## hexagonal Zr6FeTe2 (P-62m, no. 189)
r2SCAN results
magnetic moment: 0.15 μB per atom

## orthorhombic BaNiS2 (I2_12_12_1, no. 24)
a study of an altermagnet's splitting in HSE06 (with r²SCAN's k-mesh correction) results
mean altermagnetic splitting in HSE06: 0.051 eV

## orthorhombic Na3AlP2 (Ibam, no. 72)
HSE06 results
formation energy: -0.60 eV per atom

## Pb3Zn3WO6(PO4)2 (P321)
HSE06 results
volume: 14.0 Å³ per atom
measured: volume = 13.79 Å³/atom (293 K, diffraction)

## chalcopyrite CaGeN2
r2SCAN results
magnetic moment: 0.00 μB per atom

## tetragonal CsBaSF (P4/nmm, no. 129)
r2SCAN results
magnetic moment: 0.00 μB per atom

## orthorhombic Sr2MnP2 (Ibam, no. 72)
r2SCAN results
formation energy: -1.17 eV per atom

## triclinic CsLiAs2O6 (P1, no. 1)
r2SCAN results
formation energy: -1.66 eV per atom

## orthorhombic Li2CrCl4 (Fdd2, no. 43)
r²SCAN+U results
density: 2.31 g/cm³
energy above competing phases: 39 meV/atom

## monoclinic Ag2LaLuS4 (Pc, no. 7)
r2SCAN results
calculated least direct gap: 2.28 eV

## cubic palladium triphosphide (PdP3) (Im-3, no. 204), compare: mixture
PBEsol against the same mixture results
energy in PBEsol above the mixture of its competing phases: 22 meV per atom

## tetragonal Ba4SrTl2Bi (I4/mcm, no. 140)
r²SCAN+rVV10 results
formation energy: -0.68 eV per atom

## cubic LiTl2AlCl6 (Fm-3m, no. 225)
HSE06 results
calculated least direct gap: 5.18 eV

## Mn2F5 (Immm)
r²SCAN+U results
calculated band gap: 0.32 eV

## trigonal BiInSe2 (P-3m1, no. 164)
r²SCAN+rVV10 results
magnetic moment: 0.00 μB per atom

## monoclinic Na2Cd2Si2O7 (C2, no. 5)
r2SCAN results
calculated least direct gap: 3.29 eV

## orthorhombic SrLaScO4 (Aem2, no. 39)
PBE results
density: 5.31 g/cm³
energy above competing phases: 15 meV/atom
cohesive energy: 6.48 eV/atom

## tetragonal Lu2Ag (I4/mmm, no. 139)
r2SCAN results
bulk modulus: 66 GPa

## tetragonal Rb2CuCoCl6 (I4/mmm, no. 139)
r²SCAN+rVV10 results
formation energy: -1.51 eV per atom

## YB2C2 (P4/mbm)
r2SCAN results
density of C p states at the Fermi level: 0.026 per eV per atom of any kind

## CoMoO(PO4) (Pnma)
r²SCAN+U results
volume: 11.8 Å³ per atom

## K2NiSb2 (Cmcm)
HSE06 results
calculated band gap: 0.00 eV

## cubic MgTi3N (Pm-3m, no. 221)
r2SCAN results
bulk modulus: 149 GPa

## monoclinic RbNaCrO4 (Cc, no. 9)
r2SCAN results
calculated band gap: 3.43 eV

## Li2CaCrO4 (I-42m)
r2SCAN results
magnetic moment: 0.00 μB per atom

## orthorhombic La2PtSi2 (Cmcm, no. 63)
r2SCAN results
formation energy: -1.03 eV per atom

## cubic ZnBe3Se4 (P-43m, no. 215)
HSE06 results
calculated least direct gap: 3.56 eV

## tetragonal MoBeB (I4_1md, no. 109)
r2SCAN results
density: 6.90 g/cm³
energy above competing phases: 38 meV/atom
cohesive energy: 5.58 eV/atom
states at Fermi level: 0.37 per eV per atom

## monoclinic NaSbTeSe (Pm, no. 6)
r2SCAN results
density: 4.75 g/cm³
energy above competing phases: -2 meV/atom
cohesive energy: 2.76 eV/atom

## monoclinic C2I (P2/c, no. 13)
r²SCAN+rVV10 results
formation energy: 0.04 eV per atom

## monoclinic TlY2Cl7 (Cm, no. 8)
HSE06 results
formation energy: -2.19 eV per atom

## tetragonal AgAuO2 (I4_1/amd, no. 141)
r²SCAN+rVV10 results
density: 9.04 g/cm³
cohesive energy: 3.23 eV/atom